According to PBEsol, Hg$_4$ZnSeTe$_4$ (space group R3m, rhombohedral) has a V/N of 32 Å^3/atom.
At the PBEsol level, Al$_2$Ga$_2$P$_2$AsSb (space group Cm, monoclinic) ((100) biaxial strain, ε = -0.5%) shows a calculated minimum direct band gap of 0.531 eV.
At the PBEsol level, Pt7PdGeSi7 (space group Pm) (+0.75% uniaxial strain along [001]) shows a D(E) averaged from about 0.4 eV below to about 0.4 eV above E$_F$ of 0.271 states/eV per atom, an E$_{strain}$ of 0.441 meV per atom and a tension-positive uniaxial stress of 1.294 GPa.
According to HSE06, rubidium fluoride (space group Fm-3m, cubic) (+2% axial strain along [110] at fixed cross-section) has a calculated band-gap energy of 7.9 eV. When unstrained RbF (Fm-3m) is measured, the band gap is 10.0 eV (approximate value).
At the r2SCAN+rVV10 level, carbon (space group R-3m, rhombohedral) (+1% uniaxial strain parallel to [11-20]) shows a V/N of 9 Å^3/atom. In the lab, unstrained C (Fd-3m) shows a volume of 5.67 Å³/atom (diffraction).
According to WC, Ti$_3$VSi$_4$ (space group Pmmm, orthorhombic) ((010) biaxial strain, ε = +1.5%) (remark: doubtful: the average over energy may be far from the value at the Fermi level itself, and can even change the other way) has a D(E) averaged from about 0.2 eV below to about 0.2 eV above E$_F$ of 0.676 states/eV per atom.
According to WC, Pt$_2$PdNiGe$_4$ (space group Pm, monoclinic) (at a pressure of 4.5 GPa) has a V/N of 15 Å^3/atom.
At the PBE level, Sr$_2$PbSnO$_6$ (space group I4/m, tetragonal) (remark: doubtful) shows an ε(0) of 33.
At the PBEsol level, FeSi-type ruthenium monosilicide (space group P2$_1$3, cubic) shows a V/N of 13 Å^3/atom.
At the PET-OMat-S (machine-learned potential) level, Zr2AgCuSi4 (space group P-4m2) shows a B$_0$ of 124 GPa.
According to rSCAN, In5GaAl2P6Sb2 (space group Pm) has a calculated band-gap energy of 0.0 eV.
At the PBE level, gadolinium oxyselenide (space group P-3m1, trigonal) (-2.4% uniaxial strain parallel to [0001]) shows a unit-cell parameter a of 3.933 Å, a c-axis lattice parameter of 6.748 Å, a mass density of 7.814 g cm⁻³, a mean nearest-neighbour (NN) spacing of 2.425 Å, a shortest O–X distance (X in the first shell) of 2.283 Å and a maximum first-shell bond length around oxygen of 2.341 Å. Measurements on unstrained Gd2O2Se (P-3m1) find a = 3.891, c = 6.883 Å (single crystal, single-crystal diffraction).